Computed values

Task: estimate the PBEsol result for BaHfSb2 [R-3m] (remark: without LO-TO splitting).
Answer: top optical phonon 145 cm⁻¹

Q: What does EV93 give for LiNbO3-type zinc metastannate [R3c] ((11-20) in-plane biaxial strain of +1%)?
A: The calculated smallest direct gap is 1.612 eV.
As measured, unstrained ZnSnO3 (R3c) has a band gap of 3.4 eV.

Q: What does r2SCAN give for WCo5 [P-62m]?
A: The net moment is 1.06 μB per atom.

Q: What does HSE06 give for Al2SbBi [I-42d]?
A: The volume is 30.6 Å³ per atom.

Q: What does r2SCAN give for Mg2Zn3S4Te [R3m] ((0001) in-plane biaxial strain of +1.5%)?
A: The volume is 23.1 Å³ per atom.

Q: What does DD-RSH-CAM give for MgSc2HfO6 [R3]?
A: The calculated band gap is 8.06 eV.

Task: estimate the r2SCAN result for LaCuIn3 [Fmm2].
Answer: density of states within about 0.4 eV of the Fermi level 0.320 states/eV per atom

Task: estimate the rev-vdW-DF2 result for Li4CuPBrCl [Imm2].
Answer: volume 21.0 Å³ per atom

Task: estimate the PBEsol result for NaAgLiSb [P6_3mc] ((0001) in-plane biaxial strain of -1%).
Answer: calculated band gap 0.00 eV

Task: estimate the HSE06 result for yttrium oxide (Y2O3) [R-3c].
Answer: energy of formation -3.69 eV per atom
In experiments on Y2O3 (Ia-3), the formation enthalpy is -1905.3 kJ/mol (298 K).

Q: What does PET-MAD-S 1.6 (machine-learned potential) give for FrCsAgTlCl6 [F-43m]?
A: The lowest optical phonon at the zone centre (negative if imaginary) is 40.87 cm⁻¹.

Q: What does rMS-RPBEl give for Mg3Al [Fmmm]?
A: The volume is 21.5 Å³ per atom.

Task: estimate the rVV10 result for Ge2STe [R3m] (pressure: 4 GPa).
Answer: calculated smallest direct gap 0.543 eV

Q: What does rMS-RPBEl give for TaMnIr2 [I-4m2] (remark: not the ground state)?
A: The energy of formation is -0.45 eV per atom.

Q: What does PBEsol give for HfZrMoAu [P4mm] (keeping the HfZrMoRh lattice)?
A: The resistivity from phonons at 300 K (in the basal plane) is 24.54 μΩ cm, the resistivity from phonons at 300 K (along c) is 19.20 μΩ cm, the electron-phonon coupling constant λ is 0.510 and the electrons' mean free path at 300 K is 4.869 nm.

Q: What does SCAN give for TaIr2Cu [P4/mmm]?
A: The volume is 13.9 Å³ per atom.

Task: estimate the PBEsol result for Y2CN2O2 [P63/mmc] (remark: without LO-TO splitting).
Answer: top optical phonon 2224 cm⁻¹

Q: What does HSE06 give for Si3Ge2Sn [P3m1] (uniaxial strain ∥ [0001]: -2.4%)?
A: The calculated band gap is 0.51 eV.

Task: estimate the PBEsol result for Cs2HgSe [Fm-3m].
Answer: mean electron mass 0.28 electron masses

Q: What does HSE06 give for Ni2Al [Fd-3m] (keeping the Ni2In lattice) (remark: doubtful: the run may have ended in a false, metastable or unconverged electronic or spin state)?
A: The lowest optical phonon at the zone centre (negative if imaginary) is 79.18 cm⁻¹.

Task: estimate the HISS+SOC result for Ta2Ti2GeSi [P4mm].
Answer: density of states within about 0.2 eV of the Fermi level 0.362 states/eV per atom

Q: What does HSE06 give for Nb2AgC [P6_3/mmc]?
A: The lowest optical phonon at the zone centre (negative if imaginary) is 34.67 cm⁻¹.

Q: What does PBEsol give for ZnHfN2 [P3m1]?
A: The energy of formation is -1.06 eV per atom.

Task: estimate the r2SCAN-L result for Mg2LaZn3 [P6/mmm].
Answer: density of states within about 0.2 eV of the Fermi level 0.443 states/eV per atom

Task: estimate the r2SCAN+rVV10 result for Mg4NiZn3 [P4/mmm].
Answer: density of states within about 0.2 eV of the Fermi level 0.333 states/eV per atom

Q: What does PBEsol give for La4O4TeS [Cmmm] (biaxially strained by +1.6% in the (100) plane, cell otherwise fixed) (remark: without LO-TO splitting)?
A: The top optical phonon is 520 cm⁻¹.

Q: What does HSE06 give for CaNiBN [P4/nmm] (remark: doubtful: it includes the strain energy of another functional's geometry)?
A: The energy of formation is -0.87 eV per atom.

Task: estimate the HSE06 result for MgInGa4O8 [F-43m].
Answer: density of states within about 0.4 eV of the Fermi level 0.082 states/eV per atom and energy of mixing from MgGa5O8 and MgIn5O8 in the F-43m structure -3.303 meV/atom

Task: estimate the r2SCAN result for alumina (Al2O3) [P6_3/mmc] (pressure: 12 GPa).
Answer: volume 8.6 Å³ per atom
In the lab, Al2O3 (R-3c) at ambient pressure shows a volume of 8.49 Å³/atom (298 K, diffraction).

Task: estimate the PBEsol result for ZrScRh10 [C2/m] (uniaxial strain ∥ [100]: -1.5%).
Answer: density of states within about 0.4 eV of the Fermi level 1.120 states/eV per atom, energy relative to the unstrained cell 2.271 meV/atom and uniaxial stress, positive in tension -3.485 GPa

Q: What does SevenNet-0 (machine-learned potential) give for Y3RhGa3Si2 [P-62m]?
A: The volume is 19.4 Å³ per atom.

Q: What does optB86b-vdW give for RuRh3 [Pmmm]?
A: The volume is 13.7 Å³ per atom.